Calculated properties

GFN1-xTB (tight binding) predicts that Al3AsP2 (P3m1) (uniaxially strained by +0.75% along [1-100]) has a volume per atom of 22 Å³ per atom. DFT-HSE06 predicts that HfO4Sn (Cmmm) (under 9 GPa) has a volume per atom of 12 Å³ per atom. DFT-PBEsol predicts that C2Zr3 (P-3m1) (biaxial ε_∥ = -0.75%, (11-20) plane) has a volume per atom of 15 Å³ per atom. TPSS gives ordered NiGa0.5Al0.5 (Fm-3m) a volume per atom of 12 Å³ per atom. DFT-PBEsol gives AlLaS2 (P2_1/m) a volume per atom of 21 Å³ per atom. HSE12 gives Al3As2InN2 (P3m1) a volume per atom of 17 Å³ per atom. PET-MAD-S 1.6 (machine-learned potential) gives NbSiTa2 (Ama2) (biaxial ε_∥ = -1%, (010) plane) a volume per atom of 17 Å³ per atom. DFT-PBEsol gives AlCuGaRu (F-43m) a volume per atom of 13 Å³ per atom. SevenNet-0 (machine-learned potential) gives Sn3V (I4/mmm) a volume per atom of 24 Å³ per atom. DFT-PBEsol gives NbRu4Ti3 (Pmmm) a volume per atom of 14 Å³ per atom. DFT-r2SCAN predicts that Al4CaZn3 (P4/mmm) has a volume per atom of 18 Å³ per atom. SevenNet-l3i5 (machine-learned potential) predicts that AlAsGaIn2PSb2 (Cm) has a volume per atom of 29 Å³ per atom. EAM (force field) predicts that CoNiCu (Imm2) has a volume per atom of 11 Å³ per atom. mBEEF gives CsMgSb (P4/nmm) a volume per atom of 37 Å³ per atom. As measured, unstrained BaNiO3 (P63/mmc) has a volume of 13.20 Å³/atom (diffraction). DFT-PBEsol gives 2H-BaNiO3 (P63/mmc) (+1% biaxial strain in the (0001) plane) a volume per atom of 13 Å³ per atom. DFT (LDA) gives Ta6GaSi (Pm-3) a volume per atom of 16 Å³ per atom.